Calculated properties

At the PBEsol level, trigonal MgGeN2 in P3m1 (under biaxial strain of -0.5% in the (0001) plane) shows a mean atomic volume of 11.9 Å³ per atom. At the PBEsol level, tetragonal K2VBiO6 in P4/mmm (under 4 GPa) shows a mean atomic volume of 12.6 Å³ per atom. At the PBEsol level, hexagonal MgCo6Ge6 in P6/mmm (under biaxial strain of -0.5% in the (10-10) plane) shows a mean atomic volume of 12.6 Å³ per atom. Experimentally, unstrained MgCo6Ge6 (P6/mmm) has a volume of 13.27 Å³/atom (diffraction). At the HSE06@PBE level, monoclinic LiNbO3 in C2/m shows a theoretical direct band gap of 5.715 eV. Measurements on LiNbO3 (R3c) find a smallest direct gap of 4.3 eV (single crystal, 298 K, direct transition). At the LDA level, CuNbO3 in R-3c shows a reciprocal of the direction-averaged inverse hole effective mass of 2.021 mₑ. According to PBE, cubic Sc3GaSi in Pm-3m (remark: without LO-TO splitting) has a highest optical phonon frequency at Γ of 470 1/cm. According to MS2, tetragonal Ba3Fe2O6 in I4/mmm has a DOS within ~0.4 eV of E_F of 0.248 states/eV per atom, a DOS spin polarization near E_F of -60.08 % and a maximum atom-resolved spin moment of 0.969 μB. At the PBE level, ScNb2VB4 in P1 (P1 order with 59% unlike pairs) shows a volumetric mass density of 6.017 g/cc, an average nearest-neighbour interatomic distance of 2.095 Å, a unit-cell edge length a of 4.668 Å, a unit-cell edge length b of 6.223 Å and a c of 6.593 Å. According to PBEsol, a nanosheet of Sb2Te2Se (in-plane ε_xx = ε_yy = +4%) has an E_vac − E_CBM of 4.57 eV. At the r2SCAN level, hexagonal VTaC2 in P-6 (+2.4% biaxial strain in (11-20), no Poisson relaxation) (remark: doubtful: the average over energy may be far from the value at the Fermi level itself, and can even change the other way) shows a DOS within ~0.4 eV of E_F of 0.472 states/eV per atom. According to Tersoff (force field), SiGe in R-3m has a mean atomic volume of 21.3 Å³ per atom. According to r2SCAN, NbSi2C3 in I-4m2 (-2% uniaxial strain along [001]) has an average Poisson strain of 0.689 %.